DFT results

compound & symmetry & system & method & remark & result & measured \\
\hline
ordered CdS$_{0.5}$Se$_{0.5}$ & P3m1 & - & Stillinger-Weber (force field) & - & V/N 26.2 A^3/atom & - \\
Li$_{4}$Au$_{2}$GaPb & R3m & - & GGA-PBEsol & doubtful: it includes the strain energy of another functional's geometry & formation enthalpy -0.44 eV/atom & - \\
low quartz (SiO$_{2}$) & - & +1.2% biaxial strain in the (10-10) plane & vdW-DF-cx & - & V/N 12.0 A^3/atom & unstrained SiO2 (P3221): volume = 12.56 Å³/atom (diffraction) \\
CrSi$_{2}$ & P6$_{4}$22 & - & PET-OMat-S+D3(BJ) (machine-learned potential) & - & V/N 11.5 A^3/atom & volume = 12.02 Å³/atom (diffraction) \\
K2PtCl6-type Rb$_{2}$MoCl$_{6}$ & - & - & GGA-PBE & - & electronic DOS in a window of about ±0.2 eV centered on the Fermi energy 0.690 states/eV per atom; spin polarization around the Fermi energy 100 %; largest on-site spin moment 1.609 μB & - \\
HfTaO$_{4}$ & P2$_{1}$/c & - & LDA & doubtful & electronic DOS in a window of about ±0.4 eV centered on the Fermi energy 0.434 states/eV per atom & - \\
PtS2 & - & sheet & HSEsol & - & electron affinity 4.49 eV & - \\
Ga$_{6}$SeS$_{5}$ & Cm & - & SevenNet-l3i5+D3(BJ) (machine-learned potential) & without LO-TO splitting & highest optical phonon frequency at Γ 325 cm^-1 & - \\
ordered Ta$_{0.5}$Nb$_{0.5}$As$_{0.25}$P$_{0.75}$ & C2 & -1% uniaxial strain along [100] & r²SCAN & - & V/N 16.2 A^3/atom & - \\
GaAl5P3As3 & Cm & - & GGA-PBE & - & formation enthalpy -0.52 eV/atom & - \\
Pd$_{2}$Pt$_{3}$Ni$_{3}$ & Pmmm & - & GGA-PBEsol & - & electronic DOS in a window of about ±0.2 eV centered on the Fermi energy 1.634 states/eV per atom; spin polarization around the Fermi energy -46.30 %; largest on-site spin moment 0.798 μB & - \\
Pt$_{7}$Ni & P2/m & - & GGA-PBEsol & - & shortest bond length from Ni to its first coordination sphere 2.655 angstrom; longest Ni bond length in the first coordination shell 2.745 angstrom & - \\